We ran DFT (LDA) on In2GaSbAs2 [P3m1] and found that its mean density of states in a window of roughly ±0.4 eV centred on EF is 0.085 states/eV per atom.
We ran DFT (LDA) on the (0 1 0) face of BiSeI [Pnma, no. 62] (film 8.4 angstroms in thickness) and found that its electron affinity χ is 4.42 eV. Experimentally, BiSeI (Pnma) has an electron affinity of 4.1 eV (film, UPS ionisation energy minus the measured optical gap).
When Zn₂Mg₂BaSi₃ [P4̄m2, no. 115] is calculated with DFT (PBEsol), the mean density of states in a window of roughly ±0.4 eV centred on EF is 0.180 states/eV per atom.
When the (112̄0) face of Bi₂Tl [P6/mmm, no. 191] (film 14.4 angstroms in thickness) is calculated with DFT (PBE), the surface formation energy is 0.20 J/m^2.
We ran DFT (r2SCAN) on Nb₇TaN₈ [Pmm2, no. 25] and found that its mean density of states in a window of roughly ±0.4 eV centred on EF is 0.175 states/eV per atom.
When CuAl2-type In₂Ag is calculated with DFT (PBEsol), the mean density of states in a window of roughly ±0.4 eV centred on EF is 0.379 states/eV per atom.
When Al₅In₂PAs₆ [Cm, no. 8] is calculated with DFT (PBEsol) (remark: doubtful: it includes the strain energy of another functional's geometry), the E_f is -0.37 eV atom⁻¹.
We ran DFT (PBEsol) on the (11-20) surface of ScInGaN3 [P3m1] (4.8 Å film) and found that its vacuum work function is 4.57 eV.
We ran rev-vdW-DF2 on N-site O (site 2 of 2) in BN [P6̄m2, no. 187] (site fraction 1/18) and found that its lattice constant a is 2.511 angstrom, its lattice parameter c is 6.403 angstrom, its average distance from the impurity site to the 3 nearest atoms is 1.495 angstrom and its change in cell volume per atom is -1.143 %.
When the (1 0 0) face of Zr₅HfN₆ [C2/m, no. 12] (film 6.9 angstroms in thickness) is calculated with DFT (r2SCAN) (remark: doubtful: the k-mesh, or the interpolation on it, may be too coarse), the mean density of states in a window of roughly ±0.2 eV centred on EF is 0.306 states/eV per atom.
We ran DFT (PBEsol) on Pb₃S₂Se [I4/mmm, no. 139] and found that its E_f is -0.55 eV atom⁻¹.
When a neutral Al-on-Ga antisite in Li2GaAlGe2 [R3m] (24-atom cell, from the pure elements) is calculated with DFT (PBE), the defect formation energy is -0.07 eV.
When Ti₂ZrHfO₈ [Pm, no. 6] is calculated with r2SCAN0, the computed bandgap is 5.47 eV.
When a neutral Al vacancy in AlNbHfC [P3̄m1, no. 164] (simulation box of 32 atoms) is calculated with DFT (r2SCAN), the mean density of states in a window of roughly ±0.4 eV centred on EF is 0.412 states/eV per atom.
When Sr-site Y in TiSrO₃ [Pm, no. 6] (site fraction 1/6) is calculated with DFT (PBE), the lattice constant a is 3.947 angstrom, the lattice parameter b is 3.895 angstrom, the lattice parameter c is 3.978 angstrom, the average distance from the impurity site to the 12 nearest atoms is 2.705 angstrom and the change in cell volume per atom is -0.708 %.
We ran DFT (r2SCAN) on Ta₅B₆ [Cmmm, no. 65] and found that its mean density of states in a window of roughly ±0.4 eV centred on EF is 0.238 states/eV per atom.
When a Mg substitutional in hcp Cd [P6₃/mmc, no. 194] (+2% (0001) epitaxial strain, dopant fraction 1/36) is calculated with DFT (PBE), the lattice constant a is 3.096 angstrom, the lattice parameter c is 5.208 angstrom, the average distance from the impurity site to the 12 nearest atoms is 3.110 angstrom and the change in cell volume per atom is -0.297 %.
We ran DFT (PBEsol) on the (112̄0) face of AlGaPSb [P3m1, no. 156] (film 4.1 angstroms in thickness) and found that its computed bandgap is 1.55 eV.
We ran DFT (PBEsol) on Rh₃LiNa₂O₆ [C2/m, no. 12] (remark: doubtful: it includes the strain energy of another functional's geometry) and found that its E_f is -1.23 eV atom⁻¹.
We ran DFT (PBEsol) on WNb₃O₈ [C2/m, no. 12] and found that its mean separation ⟨d⟩ between niobium and its 6 closest neighbors is 2.048 angstrom.
When BaPbO3 [Imma] is calculated with DFT (r2SCAN), the Voigt–Reuss–Hill shear modulus is 41.68 GPa, the Hill Young's modulus EH is 111.8 GPa, the ν_VRH is 0.341, the longitudinal wave velocity of the polycrystalline aggregate is 4.582 km s⁻¹, the polycrystalline transverse sound velocity is 2.251 km s⁻¹ and the Debye temperature derived from elastic moduli is 299.6 K. When BaPbO3 (phase not stated) is measured, the Debye temperature is 166 K (oxygen-deficient, n-type).
We ran PBE+D3(BJ) on a two-dimensional crystal of 3R-MoSSe [R3m, no. 160] (layer number N = 1) (remark: doubtful) and found that its electron affinity χ is 3.56 eV.
When AlIn2GaTe2Se2 [C2] is calculated with MACE-MPA-0 (machine-learned potential), the V/N is 31.3 Å3/atom.
We ran DFT (PBE) on the (0 1 0) face of AlGaAsSb [Cm, no. 8] (film 10.5 angstroms in thickness) and found that its computed smallest valence-to-conduction band gap at the same k-point is 0.995 eV.